Calculated properties

LiSrPd [P6$_{3}$/mmc] by a learned potential, on a structure that the potential relaxed and DFT didn't → MLIP-relaxed volume (no DFT relaxation) 23.56 Å³/atom, MLIP formation energy (MLIP-relaxed structure, no DFT relaxation) -0.391 eV/atom, machine-learned force field energy above the hull of competing phases (MLFF-optimised geometry, not optimised by DFT) 37 meV per atom
Hf$_{2}$ReAl [Fm-3m] by a learned potential, on a structure that the potential relaxed and DFT didn't → MLIP-relaxed volume (no DFT relaxation) 18.00 Å³/atom, MLIP formation energy (MLIP-relaxed structure, no DFT relaxation) -0.365 eV/atom, machine-learned force field energy above the hull of competing phases (MLFF-optimised geometry, not optimised by DFT) 70 meV per atom
Li$_{7}$Cu$_{5}$P$_{4}$ [P-3m1] by a learned potential, on a structure that the potential relaxed and DFT didn't → MLIP-relaxed volume (no DFT relaxation) 13.56 Å³/atom, MLIP formation energy (MLIP-relaxed structure, no DFT relaxation) -0.481 eV/atom, machine-learned force field energy above the hull of competing phases (MLFF-optimised geometry, not optimised by DFT) 69 meV per atom
SrFe$_{2}$O$_{4}$ [I-4] by a learned potential, on a structure that the potential relaxed and DFT didn't → MLIP-relaxed volume (no DFT relaxation) 15.51 Å³/atom, MLIP formation energy (MLIP-relaxed structure, no DFT relaxation) -2.098 eV/atom, machine-learned force field energy above the hull of competing phases (MLFF-optimised geometry, not optimised by DFT) 110 meV per atom [experimental value: SrFe2O4 (P21/c): volume 14.32 Å³/atom (diffraction)]
Sc$_{3}$Co$_{5}$Ge$_{2}$ [R-3m] by a learned potential, on a structure that the potential relaxed and DFT didn't → MLIP-relaxed volume (no DFT relaxation) 13.42 Å³/atom, MLIP formation energy (MLIP-relaxed structure, no DFT relaxation) -0.434 eV/atom, machine-learned force field energy above the hull of competing phases (MLFF-optimised geometry, not optimised by DFT) 124 meV per atom